Simulation summary

Calculations on WPBr (space group P-6m2) with DFT (r2SCAN) yield a density of states within about 0.2 eV of the Fermi energy of 0.841 states/eV per atom.
Calculations on RuHfSr2O6 (space group P4/mmm) ((110)-plane biaxial strain: +3%) with DFT (PBE) (remark: doubtful) yield an E_strain of 25.44 meV atom⁻¹.
With SevenNet-0 (machine-learned potential), we obtain for Ru3Nb2Ta (space group P4/mmm) a VRH shear modulus G of 14.86 GPa, a VRH Young's modulus of 43.59 GPa, an elastic stiffness coefficient c11 of 217.9 GPa, an elastic stiffness coefficient c12 of 212.1 GPa, an elastic stiffness coefficient c13 of 213.9 GPa and an elastic stiffness coefficient c33 of 231.4 GPa.
Calculations on Cd5HgTe6 (space group Cm) with DFT (PBEsol) yield an average volume per atom of 34.3 Å³ per atom.
With PW91, we obtain for ordered CdS0.25Se0.25Te0.5 (space group Pm) (under an applied pressure of 2 GPa) a hole effective mass (harmonic mean over directions) of 0.447 m0.
With DFT (PBEsol), we obtain for NiCo2Fe3 (space group P4/mmm) ((001)-plane biaxial strain: +3%) a density of states within about 0.2 eV of the Fermi energy of 1.026 states/eV per atom, a spin polarization near EF of -69.31 % and a largest single-site spin moment (m_max) of 2.764 Bohr magnetons.
Calculations on Zn2HgBeTe4 (space group C2) ((001)-plane biaxial strain: +2.4%) with PBE+D3(BJ) yield a calculated lowest direct band-gap energy E_dir of 0.798 eV.
Calculations on Hf2ZrO6 (space group C222) with DFT (PBEsol) (remark: doubtful) yield a hole effective mass (harmonic mean over directions) of 2.046 m0.
With DFT (PBE), we obtain for Na4BrCl3 (space group Pm-3m) (+3% biaxial strain in the (001) plane) an E_strain of 5.062 meV atom⁻¹ and a direction-averaged in-plane stress σip (positive for tension) of 1.241 GPa.
Calculations on ScGe2SbTe5 (space group P3m1) (at 2 GPa) with LDA (VWN) yield a calculated bandgap of 0.27 eV.
With AM05, we obtain for TaY3O7 (space group Cmme) (remark: doubtful: it includes the strain energy of another functional's geometry) a relative energy vs. the C2221 polymorph of 246.8 meV atom⁻¹.
Calculations on Ga2Ca3N4 (space group C2/c) (lattice fixed to that of Ca3Al2N4) with DFT (PBE) yield an avg. NN distance rNN of 2.109 Å and a mean distance between the gallium site and the 4 closest atoms of 1.994 Å.
With r²SCAN+rVV10, we obtain for cubic TiLaO3 (space group Pm-3m) ((001)-plane biaxial strain: +1.2%) a density of states within about 0.2 eV of the Fermi energy of 0.410 states/eV per atom, an E_strain of 3.313 meV atom⁻¹ and a direction-averaged in-plane stress σip (positive for tension) of 4.028 GPa.
Calculations on NiCo3Si8 (space group C2/m) (+2.4% (100) biaxial strain, out-of-plane dimension fixed) with DFT (PBE) (remark: doubtful) yield an E_strain of 17.70 meV atom⁻¹.
Calculations on WHfO4 (space group P4/mmm) with PET-MAD-S 1.6 (machine-learned potential) (remark: without LO-TO splitting) yield a maximum zone-center phonon frequency (no LO-TO splitting) of 683 1/cm.
With rigid-ion Morse (force field), we obtain for ZnMnO2 (space group P3m1) an elastic stiffness coefficient c44 of 30.09 GPa.
With DFT (PBE), we obtain for In2Sc5N7 (space group R-3m) an average volume per atom of 12.0 Å³ per atom.
When Ni (Fm-3m) is measured, the ordered moment is 0.6 μB (fcc, for Ni, 0 K, neutron diffraction). Calculations on Ni with DFT (LDA) yield a density of states within about 0.2 eV of the Fermi energy of 1.632 states/eV per atom, a mean Fermi speed of 2.898 10⁵ m/s, a spin polarization near EF of -79.00 % and a largest single-site spin moment (m_max) of 0.615 Bohr magnetons.
With PBE0, we obtain for FeAs4 (space group C2/c) (remark: doubtful: the step to a band edge, which was taken from another method's bands, may not hold here) a calculated bandgap of 2.34 eV.
Calculations on CdI2-type HfSe2 ((0001)-plane biaxial strain: +0.75%) with DFT (LDA) yield an E_strain of 1.237 meV atom⁻¹ and a direction-averaged in-plane stress σip (positive for tension) of 1.112 GPa.
With DFT (PBE), we obtain for Zn5S3Se2 (space group R3m) (at 2 GPa) a hole effective mass (harmonic mean over directions) of 0.348 m0.
In experiments on unstrained BaZr0.5Ti0.5O3 (alloy, Pm-3m), the band gap is 3.3 eV (diffuse reflectance). Calculations on ordered BaZr0.5Ti0.5O3 (space group P4mm) (lattice fixed to that of Pb2ZrTiO6) with DFT (PBE) yield a calculated bandgap of 2.48 eV.
Calculations on SnCdZn2O4 (space group Pm) with HSE06@PBE yield a calculated bandgap of 0.82 eV.
Calculations on Al2In4P3Sb3 (space group Cm) (+2.4% strain applied along the [100] axis) with PET-OMat-S (machine-learned potential) yield an E_strain of 3.161 meV atom⁻¹ and a uniaxial stress (+ tensile, − compressive) of 1.453 GPa.
Experiment gives RbMnBi (P4/nmm) an ordered moment of 4.24 μB (powder, for Mn, 4.2 K, neutron diffraction). With DFT (r2SCAN), we obtain for RbMnBi (space group P4/nmm) a largest single-site spin moment (m_max) of 4.296 Bohr magnetons.
Calculations on CuPbTe2 (space group P4/mmm) with PW91 yield a density of states within about 0.2 eV of the Fermi energy of 0.661 states/eV per atom.
With DFT (LDA), we obtain for ordered Ag3CrO4Br0.5Cl0.5 (space group P4mm) an average electron effective mass of 1.75 m0.
In the lab, GaN (P63mc) shows a bulk modulus of 210 GPa (isotropic average of measured elastic constants). Calculations on GaN with DFT (PBEsol) yield a bulk elastic modulus of 189 GPa.
Calculations on AlRh (space group Pm-3m) (lattice fixed to that of NiAl) with PBE+SOC yield a density of states within about 0.2 eV of the Fermi energy of 0.218 states/eV per atom and a mean Fermi speed of 6.395 10⁵ m/s.
Calculations on HfSiO4 (space group P-42_1m) (under an applied pressure of 2.5 GPa) with DFT (PBEsol) yield an average electron effective mass of 1.57 m0.
When MgS (Fm-3m) is measured, the volume is 17.61 Å³/atom (diffraction). With DFT (PBEsol), we obtain for wurtzite MgS (space group P63mc) an average volume per atom of 22.5 Å³ per atom.
Calculations on ordered PbGe2.5Si2.5 (space group P3m1) with DFT (LDA) yield a calculated bandgap of 0.00 eV.